Ba3SrTa2O9 (P-3m1); WC; calculated band gap: 3.52 eV
MnW3Co8 (P-4m2), on the lattice of NbW3Co8; PBEsol; calculated band gap: 0.00 eV
Bi3GaS3Te3 (Pm), +2.4% biaxial strain in the (001) plane; HSE06; calculated band gap: 1.09 eV
BiSn2LaO6 (R-3, #148), +1% uniaxial strain along [11-20]; HSE06@PBE (remark: doubtful: the k-points may have missed a band edge, or a crossing of bands); calculated band gap: 2.19 eV
C18H4Cl4N4S4 (P-1, #2), at 1.5 GPa; mBEEF; calculated band gap: 1.38 eV
B2 PdMn (Pm-3m, #221), +1.2% biaxial strain in the (001) plane; HSE06 (remark: not the ground state); calculated band gap: 0.00 eV [expt.: unstrained PdMn (P4/mmm): band gap 0 eV (metallic, no gap)]
Ba3SiO (Imma, #74); PBEsol; calculated band gap: 0.00 eV [expt.: Ba3SiO (orthorhombic inverse perovskite, Pnma): band gap 0.62 eV (ceramic, 300 K, diffuse reflectance)]
Pd5Ni7Ti2Sc2 (I-42m, #121), -1.5% biaxial strain in the (001) plane; PBEsol; calculated band gap: 0.00 eV